alpha-Si3N4 [P31c], +2.25% shear strain between [0001] and [11-20]; HSE06; calculated smallest direct gap 6.158 eV; vs lab value: unstrained Si3N4 (P31c): optical gap 5.6 eV (powder, diffuse reflectance edge)
tetragonal LaVO₄ [I4₁/amd, No. 141]; DD-RSH-CAM; calculated smallest direct gap 6.421 eV
BeCuGaTe₃ [Cm, No. 8]; HSE06; calculated smallest direct gap 1.530 eV
NaGeAs [R3m, No. 160]; HSE06; calculated smallest direct gap 1.192 eV
K2RbNbO4 [I-4]; HISS+SOC; calculated smallest direct gap 5.818 eV
ZrAuAl [F4̄3m, No. 216], (001) biaxial strain, ε_∥ = +2%, ε_⊥ = 0; HSE12; calculated smallest direct gap 0.920 eV
Ag₂HgSiSe₂Te₂ [Fmm2, No. 42]; HSE06; calculated smallest direct gap 0.777 eV
SnSi₃Ge₆ [Cm, No. 8], under +3.38% shear between [010] and [100]; WC (remark: doubtful: the gap is so narrow that the bands may be crossed or inverted); calculated smallest direct gap 0.341 eV
GeSiC₂ [P4̄m2, No. 115], -1.2% equibiaxial strain in (001); PBE0; calculated smallest direct gap 3.550 eV
BeLiVO₄ [I4̄, No. 82]; DD-RSH-CAM; calculated smallest direct gap 7.582 eV
B4 MgSe, +2% equibiaxial strain in (0001); rMGGAC; calculated smallest direct gap 3.944 eV; vs lab value: unstrained MgSe (zinc blende, F-43m): band gap 4.05 eV (300 K)
MgIn2Te4 [P-42m]; PBEsol; calculated smallest direct gap 0.789 eV
AlB₄N₅ [I4̄, No. 82]; PBEsol+D3; calculated smallest direct gap 4.510 eV
SrV2PdS8 [P-3]; PBEsol; calculated smallest direct gap 0.614 eV
MgCd₅S₆ [Cm, No. 8]; HSE06; calculated smallest direct gap 2.444 eV
NaCuHgSiS₄ [I4̄, No. 82]; HISS; calculated smallest direct gap 2.581 eV; hole mass (harmonic mean over directions) 1.517 m_e